First-principles data

Compound & Space group & System & Method & Remark & Result & experimental value \\
\hline
monoclinic Cu$_{3}$Si & No. 12 & neutral copper vacancy (site 2 of 3), supercell of 32 atoms & r2SCAN+rVV10 & - & density of states within about 0.4 eV of the Fermi energy 0.298 states/eV per atom & - \\
Zr12InAl3 & P4/mmm & neutral Al interstitial, 32-atom cell, from the pure elements & r2SCAN & - & defect formation enthalpy ΔH$_{f}$ 3.0 eV & - \\
tetragonal Pt$_{5}$ScSi & No. 123 & neutral interstitial platinum, 28-atom supercell, elemental reference states & r2SCAN & - & defect formation enthalpy ΔH$_{f}$ 3.3 eV & - \\
trigonal CuMgNaF$_{6}$ & No. 149 & neutral fluorine vacancy, 27-atom supercell, elemental reference states & r2SCAN & - & defect formation enthalpy ΔH$_{f}$ 2.6 eV & - \\
Cu4Al2InBS8 & C2 & - & HSE06 & - & average volume per atom 18 Å^3/atom & - \\
monoclinic AlIn$_{2}$Sb$_{3}$(010) surface & No. 8 & 11.5 Å slab & v2-sregTM & - & density of states within about 0.2 eV of the Fermi energy 0.426 states/eV per atom & - \\
Hf4ZrFe5 & P4/mmm & - & PBEsol & - & formation energy per atom -0.3 eV/atom & - \\
tetragonal Cu$_{5}$Ag(110) surface & No. 123 & 3.7 Å slab & HSE06 & - & work function 4.6 eV & - \\
tetragonal Al$_{3}$Ni$_{2}$Ti & No. 123 & manganese-on-titanium substitution, 1 in every 4 substituted & PBEsol & - & lattice parameter along the a axis 2.842 Å; c-axis length 9.550 Å; average distance from the impurity site to the 12 nearest atoms 2.773 Å; relative variation of the volume per atom -1.479 % & - \\
triclinic SnKH & No. 2 & indium-on-tin substitution, 1 in every 12 substituted & r2SCAN+D3(BJ) & - & theoretical max. energy gap near E$_{F}$ 0.337 eV; theoretical HOMO-LUMO energy gap ΔE$_{HL}$ 0.337 eV & - \\
orthorhombic ordered Ga$_{0.75}$Al$_{0.25}$N & No. 25 & neutral gallium vacancy (site 1 of 2), supercell of 32 atoms & HSE06 & - & theoretical max. energy gap near E$_{F}$ 1.458 eV; theoretical HOMO-LUMO energy gap ΔE$_{HL}$ 1.033 eV; total spin magnetic moment of the cell 3 μB; max. atomic spin moment m$_{s}$ 0.623 μB & Ga0.75Al0.25N (alloy, P63mc): band gap = 3.95 eV (film, 106 nm, 300 K, spectroscopic ellipsometry) \\
monoclinic ordered MoSe$_{1.5}$Te$_{0.5}$ & No. 6 & - & LDA & - & density of states within about 0.4 eV of the Fermi energy 0.321 states/eV per atom & - \\
GaAlSe3 & - & neutral Al vacancy in a sheet, 60-atom cell & r2SCAN & doubtful & work function 6.2 eV & - \\
monoclinic ordered Ba$_{0.75}$Sr$_{0.25}$(100) surface & No. 12 & 15.3 Å slab & HSE06 & - & work function 2.3 eV & - \\
orthorhombic Zn$_{4}$HgS$_{4}$Se & No. 44 & - & PET-OMat-S (machine-learned potential) & - & formation energy per atom -0.6 eV/atom & - \\
monoclinic Zn$_{2}$CdTe$_{3}$ & No. 9 & thallium-on-cadmium substitution, 1 in every 6 substituted & TM & doubtful: the moment doesn't fit the electron count, so bands are partly filled on this k-mesh & total spin magnetic moment of the cell 0.636 μB; max. atomic spin moment m$_{s}$ 0.111 μB & - \\
MgPd5Ag4 & P4/mmm & (110) surface, 4.5 Å film & HSE06 & - & work function 4.6 eV & - \\
trigonal HgZn$_{5}$Se$_{4}$Te$_{2}$ & No. 157 & - & Stillinger-Weber (force field) & - & average volume per atom 26 Å^3/atom & - \\
hexagonal Al$_{5}$Rh$_{2}$ & No. 194 & magnesium-on-rhodium substitution (12-fold site), 1 in every 8 substituted & r2SCAN & - & ΔE$_{sub}$ 4.1 eV & - \\
monoclinic VCoO$_{4}$(001) surface & No. 12 & 5.9 Å slab & HSE06 & doubtful & IP 7.7 eV & - \\
monoclinic HfBi$_{2}$FeO$_{6}$ & No. 14 & - & PET-OMat-S (machine-learned potential) & - & lowest ω$_{opt}$(Γ) (< 0 if imaginary) 32.12 cm-1 & - \\
tetragonal Ga$_{5}$Ni & No. 140 & gold-on-nickel substitution, 1 in every 4 substituted & r2SCAN+rVV10 & doubtful & ΔE$_{sub}$ 0.9 eV & - \\
triclinic Pb$_{7}$S$_{3}$Se$_{3}$Te & No. 1 & - & HSE06 & - & theoretical max. energy gap near E$_{F}$ 0.869 eV; theoretical HOMO-LUMO energy gap ΔE$_{HL}$ 0.869 eV & - \\
tetragonal Pd$_{4}$YMg$_{3}$ & No. 123 & - & LAK & - & density of states within about 0.4 eV of the Fermi energy 0.382 states/eV per atom & - \\
Sc$_{2}$MgB$_{6}$ & - & thin (10$\bar{1}$0)-oriented layer, t$_{film}$ ≈ 14 Å, surface ∥ parent {11-20}_hex & vdW-DF2 & - & work function 4.0 eV & - \\
monoclinic Mo$_{2}$WS$_{5}$Te & No. 8 & - & MGGAC & - & theoretical minimum direct band gap 1.586 eV & - \\
LaSb & - & thin (110)-oriented layer, ~15 Å thick & r2SCAN & doubtful & density of states within about 0.2 eV of the Fermi energy 0.380 states/eV per atom & - \\
monoclinic Pt$_{2}$La$_{3}$Si$_{4}$(110) surface & No. 12 & 7.8 Å slab & HSE06 & - & work function 3.5 eV & - \\
monoclinic SnSi$_{3}$C$_{2}$Ge$_{2}$ & No. 6 & - & r2SCAN & - & density of states within about 0.4 eV of the Fermi energy 0.063 states/eV per atom & - \\
tetragonal PdSr$_{2}$(101) surface & No. 140 & 5.1 Å slab & r2SCAN & - & mean distance to the closest neighbouring atom 2.916 Å; height difference between the highest and lowest nuclei in the film 3.496 Å; minimum interatomic distance 2.821 Å & - \\
orthorhombic AlZnNO(100) surface & No. 29 & 5.5 Å slab & HSEsol & - & theoretical minimum direct band gap 3.301 eV & - \\
monoclinic Zn$_{2}$IrMg$_{2}$ & No. 15 & - & r2SCAN+D3(BJ) & - & formation energy per atom -0.3 eV/atom & - \\